Calculations on Co2Al2PbSi (Imma) with HSE06 yield a net spin moment of 0.22 μB per atom.
With PBEsol, we obtain for K2CdGeS4 (C2) a v_t (polycrystal) of 1.794 km s⁻¹ and a Debye temperature from elastic constants of 201.4 K.
With PBEsol, we obtain for Fr2MnI2Cl4 (I4/mmm) (+1% biaxial strain in the (001) plane, other dimensions held) (remark: without LO-TO splitting) a highest-frequency Γ mode without LO–TO splitting of 338 cm⁻¹.
Calculations on Co8N (Fm-3m) (+3% shear strain between [001] and [110]) with r2SCAN yield a density of states within about 0.2 eV of the Fermi energy of 0.765 states/eV per atom, a spin polarisation in the vicinity of the Fermi level of -68.14 %, a largest atomic spin magnetic moment of 2.092 μB, a strain energy of 3.532 meV per atom and a shear stress τ of 3.689 GPa.
Calculations on Ca2ZrO4 (Pbam) with SevenNet-l3i5 (machine-learned potential) yield a lowest zone-center optical phonon frequency (negative if imaginary) of 89.68 cm⁻¹.
Calculations on triclinic AlSe2 (P-1) with LDA yield a cell volume per atom of 24.7 Å3/atom.
Calculations on AgTlInAlF6 (F-43m) with HSE06 (remark: doubtful: the cell and its end members may not have kept one structure) yield an enthalpy of mixing ΔH_mix from the Fm-3m end members AgTl2AlF6 and AgIn2AlF6 of -0.058 meV per atom.
With r2SCAN, we obtain for zinc blende AsGa (+2% (110) biaxial strain, out-of-plane dimension fixed) a mean nearest-neighbour distance of 2.478 Å, a minimum first-shell coordination distance d_min of Ga of 2.478 Å and a distance from Ga to its farthest first-shell neighbor of 2.496 Å.
With PET-MAD-S 1.6+D3(BJ) (machine-learned potential), we obtain for orthorhombic ordered Ga0.5Al0.5As0.5Sb0.5 (Pmc2_1) (remark: without LO-TO splitting) a highest-frequency Γ mode without LO–TO splitting of 362 cm⁻¹.
Calculations on CsTlY2Se4 (P-6m2) with PBEsol yield a directionally averaged long-wavelength refractive index of 2.646 and a refractive index difference n_e − n_o of -0.089.
With HSE03, we obtain for cubic BLu2 (Fm-3m) a lowest zone-center optical phonon frequency (negative if imaginary) of 133.2 cm⁻¹.
Calculations on monoclinic Al5As3NP (Cm) with LDA yield a CBM effective mass of 0.41 m_e.
With HSE06, we obtain for tetragonal AgCu2Mg (I4/mmm) (remark: without LO-TO splitting) a highest-frequency Γ mode without LO–TO splitting of 260 cm⁻¹.
Calculations on monoclinic ordered Hg0.25Zn0.75S (Cm) (at p = 0.5 GPa) with PBEsol (remark: without LO-TO splitting) yield a highest-frequency Γ mode without LO–TO splitting of 334 cm⁻¹.
Calculations on monoclinic ClInS2Sr (C2/m) with PET-MAD-S 1.6 (machine-learned potential) yield a formation energy from the elements of -1.60 eV per atom.
With PBEsol+D3(BJ), we obtain for hexagonal F2IRb (P6_3/mmc) (in the CsIF2 lattice) (remark: without LO-TO splitting) a highest-frequency Γ mode without LO–TO splitting of 458 cm⁻¹.
Calculations on orthorhombic Si4TaTiW2 (Pmm2) with PBEsol yield a formation energy from the elements of -0.30 eV per atom.
With rVV10, we obtain for trigonal ordered Ti0.5Zr0.5S0.5Se1.5 (P3m1) (in the TiPtSSe3 lattice) a lowest zone-center optical phonon frequency (negative if imaginary) of 44.91 cm⁻¹.
Experimentally, unstrained InS (Pnnm) has a volume of 23.29 Å³/atom (diffraction). Calculations on orthorhombic InS (Pnnm) ((001) plane strained biaxially by +1%) with r2SCAN yield a cell volume per atom of 25.3 Å3/atom.
With revTPSS, we obtain for monoclinic AsPV (C2/m) (remark: doubtful: it includes the strain energy of another functional's geometry) a formation energy from the elements of -0.55 eV per atom.
With r2SCAN+SOC, we obtain for In3GaAsPSb2 (Cm) a cell volume per atom of 29.4 Å3/atom.
Calculations on orthorhombic Cu3In4 (Cmmm) (in the Rh3In4 lattice) with WC yield a density of states within about 0.2 eV of the Fermi energy of 0.333 states/eV per atom.
Calculations on monoclinic Ag2Al2Cu3 (C2/m) (-3% uniaxial deformation along [001]) with HSE12 yield a cell volume per atom of 14.2 Å3/atom.
With PBEsol, we obtain for rhombohedral Ga3InSb5V (R3m) a cell volume per atom of 29.7 Å3/atom.
Calculations on cubic Be5Pt (F-43m) (shear strain of +2.25% between the [001] and [110] directions) with SevenNet-l3i5 (machine-learned potential) yield a strain energy of 1.233 meV per atom and a shear stress τ of 1.974 GPa.
Calculations on tetragonal ordered HgS0.75Se0.25 (I4/mmm) with AM05 yield a cell volume per atom of 21.2 Å3/atom.
With PET-OMat-S+D3(BJ) (machine-learned potential), we obtain for monoclinic Se4TeZr (C2/m) a polycrystalline shear modulus in the Voigt-Reuss-Hill approximation of 20.44 GPa, a Young's modulus (Voigt–Reuss–Hill average) of 51.49 GPa and a polycrystalline Poisson's ratio ν (Hill average) of 0.260.
Calculations on cubic AlIrOsZr (F-43m) with r2SCAN yield a lowest zone-center optical phonon frequency (negative if imaginary) of 174.2 cm⁻¹, an average κ_L at 300 K of 18.41 W/mK and an average κ_L at 300 K (isotopically pure) of 19.07 W/mK.
With HSE06, we obtain for orthorhombic NbVW2 (Cmmm) a formation energy from the elements of -0.07 eV per atom.
With PBEsol, we obtain for cubic Cd6HfO8 (Fm-3m) (remark: without LO-TO splitting) a highest-frequency Γ mode without LO–TO splitting of 582 cm⁻¹.
With PBEsol, we obtain for monoclinic Au3FrS2 (C2/m) a cell volume per atom of 29.3 Å3/atom.
Calculations on tetragonal AuCu2La (P4/mmm) with r2SCAN+D3(BJ)-ATM+SOC yield a formation energy from the elements of 0.03 eV per atom.